Calculated properties

We ran r²SCAN on the neutral Bᵢ defect in PdPt₅ (space group #123) (calculated in a cell of 24 atoms) and found that its largest atomic shift in the host crystal is 0.126 Å. When the O_F defect in K₃H₂F (space group #139) (1 out of 9) is calculated with r²SCAN, the substitution energy E_sub is 4.13 eV. We ran r²SCAN on the double perovskite CrCa₂SbO₆ (010) surface (film thickness 8.3 Å) and found that its largest single-site spin moment (m_max) is 1.789 Bohr magnetons. When C₁₄N₂H₆SeS (space group #1) is calculated with PBEsol+D3(BJ) (remark: doubtful: it includes the strain energy of another functional's geometry), the ΔE_mix vs. P1 C₇NH₃S and P1 C₇NH₃Se is 0.295 meV atom⁻¹. When Ga₃PdIr₂ (space group #123) is calculated with r²SCAN, the volume is 14.1 A^3/atom. When the HfBaS₃ (101̄0) surface (space group #167) (film thickness 8.1 Å) is calculated with r²SCAN, the ionization potential is 6.28 eV. We ran vdW-DF3-opt1 on Al₄NiPtRu₂ (space group #123) and found that its density of states N(E) averaged over approximately EF ± 0.2 eV is 0.271 states/eV per atom. We ran PET-OMat-S (machine-learned potential) on the Ru_Ir defect (site 2 of 4) in InIr₈La₃ (space group #8) (1 out of 24) (remark: doubtful) and found that its substitution energy E_sub is 0.93 eV. We ran rev-vdW-DF2 on Cd substituting for Bi (site 2 of 2) in Bi2O2ClBr (space group P4mm) (1 in 8) and found that its substitution energy E_sub is 2.12 eV. We ran HSE on the (101) surface of Au2Sn (space group I4/mmm) (17.0 Å film) and found that its theoretical Eg is 0.00 eV. When the neutral V_Sn defect (site 1 of 2) in Sn₃InAg₁₂ (space group #123) (calculated in a cell of 32 atoms) is calculated with GGA-PBEsol (remark: doubtful), the density of states N(E) averaged over approximately EF ± 0.4 eV is 0.321 states/eV per atom. When Al₂AgPtTi₂ (space group #187) is calculated with PET-OMat-S (machine-learned potential), the VRH shear modulus G is 50.59 GPa, the Young's modulus E in the Hill approximation is 134.2 GPa, the second-order elastic constant C11 is 246.6 GPa, the second-order elastic constant C12 is 100.9 GPa, the second-order elastic constant C13 is 83.41 GPa and the second-order elastic constant C33 is 161.0 GPa. We ran DFT-LDA on the neutral V_Al defect (next to 8 Al and 4 Ga) in Al₇Ga₅ (space group #12) (calculated in a cell of 36 atoms) and found that its density of states N(E) averaged over approximately EF ± 0.4 eV is 0.376 states/eV per atom. When the La_Sr defect in SrSb₂ (space group #11) (1 out of 8) is calculated with GGA-PBEsol, the substitution energy E_sub is -0.47 eV. When the Sb_Si defect in Fe-langasite Sr₃Fe₃Si₂NbO₁₄ (1 out of 6) is calculated with HSE (remark: not the ground state), the substitution energy E_sub is 7.03 eV. We ran HSE on the IrRu (001) surface (space group #51) (film thickness 9.4 Å) and found that its WF is 5.34 eV. We ran SevenNet-l3i5 (machine-learned potential) on the KIO₂F₂ (100) surface (space group #29) (film thickness 12.4 Å) and found that its E_surf is 0.23 J/m^2. When the Sc_Zr defect in In₂Cu₂Pd₂TiZr (space group #115) (1 out of 4) is calculated with r²SCAN, the density of states N(E) averaged over approximately EF ± 0.4 eV is 0.469 states/eV per atom. We ran r²SCAN+rVV10 on a nanosheet of NbTiSe (space group #129) (1-layer) and found that its cleavage energy Ecl is 0.51 J/m^2. We ran PBEsol+U on the Cr_Mg defect (site 1 of 2) in β-MoMgO₄ (1 out of 4) (remark: doubtful) and found that its theoretical largest spacing between adjacent energy levels near the Fermi level is 1.128 eV. As measured, MoMgO4 (C2/m) has an optical gap of 4.97 eV (the energy at which the edge's Urbach tails converge, from 100 to 500 K, by optical absorption, on a single crystal). When W substituting for Pt in L12 Fe3Pt (space group Pm-3m) (1 in 8) is calculated with GGA-PBEsol, the substitution energy E_sub is 0.84 eV. We ran GGA-PBEsol on Pd₅V (space group #65) and found that its net magnetic moment μ is 0.10 Bohr magnetons per atom. When BaLaZn2Si2 (space group P-3m1) is calculated with r²SCAN, the density of states N(E) averaged over approximately EF ± 0.4 eV is 0.476 states/eV per atom. We ran r²SCAN on the FeTa₅ (110) surface (space group #123) (film thickness 9.0 Å) and found that its net magnetic moment μ is 0.11 Bohr magnetons per atom. When the Ca_Mg defect in GaMg₂ (space group #194) (1 out of 36) is calculated with WC, the density of states N(E) averaged over approximately EF ± 0.4 eV is 0.385 states/eV per atom. When WCa₃N₃ (space group #176) is calculated with PET-MAD-S 1.6 (machine-learned potential), the volume is 17.2 A^3/atom. We ran r²SCAN+D3(BJ) on a neutral Zr vacancy in ScZr2ZnN (space group P4/mmm) (30-atom cell) and found that its density of states N(E) averaged over approximately EF ± 0.4 eV is 0.519 states/eV per atom. We ran r²SCAN+SOC on a neutral Y-on-La antisite (next to 8 La and 4 Y) in MgLa2Y (space group P4mm) (32-atom cell) and found that its density of states N(E) averaged over approximately EF ± 0.4 eV is 1.255 states/eV per atom. We ran vdW-DF2 on the Sb_As defect (site 1 of 3) in CuGe₃As₄ (space group #31) (1 out of 16) and found that its density of states N(E) averaged over approximately EF ± 0.4 eV is 0.298 states/eV per atom. When the Ga₃AgBa (100) surface (space group #107) (film thickness 4.5 Å) is calculated with r²SCAN, the mean nearest-neighbor separation is 2.781 Å, the distance between the top and bottom atomic planes of the slab is 2.719 Å and the shortest interatomic contact is 2.558 Å. We ran GGA-PBEsol on the Ti_La defect in LaCN₂F (space group #63) (1 out of 6) and found that its net μ_spin per cell is 1 Bohr magnetons and its largest single-site spin moment (m_max) is 0.804 Bohr magnetons. When the neutral Pt_Zn defect (site 2 of 3) in InZn₄Pt₃La₂ (space group #115) (calculated in a cell of 30 atoms) is calculated with r²SCAN, the avg. 1NN radial relaxation around the defect (+ outward, − inward) is 0.033 Å and the largest atomic shift in the host crystal is 0.122 Å.